Computed values

When Cr₂Pd₄AgAu in I4/mmm is calculated with DFT-PBEsol, the electronic DOS in a window of about ±0.4 eV centered on the Fermi energy is 0.875 states/eV per atom, the spin polarisation near the Fermi level is 74.16 %, the polycrystalline shear modulus in the Voigt-Reuss-Hill approximation is 74.94 GPa, the Hill-averaged Young's modulus is 196.4 GPa, the highest Gamma-point phonon wavenumber of the calculated cell is 241.3 cm-1 and the largest atomic spin magnetic moment is 3.209 μ_B.

When Hg₂ZnSeTe₂ (010) in Cm (8.8 Å film) is calculated with DFT-HSE06, the theoretical bandgap is 1.68 eV.

Experiment gives CaPtGe (Pnma) a volume of 19.59 Å³/atom (diffraction). When CaPtGe in P213 is calculated with SevenNet-l3i5 (machine-learned potential), the atomic volume is 23.0 Å3/atom.

We ran optB88-vdW on a neutral Sn vacancy (site 4 of 6) in Sn3Ge3Si in Cm (42-atom cell, from the pure elements) (remark: doubtful: it includes the strain energy of another functional's geometry) and found that its E_f is 0.64 eV.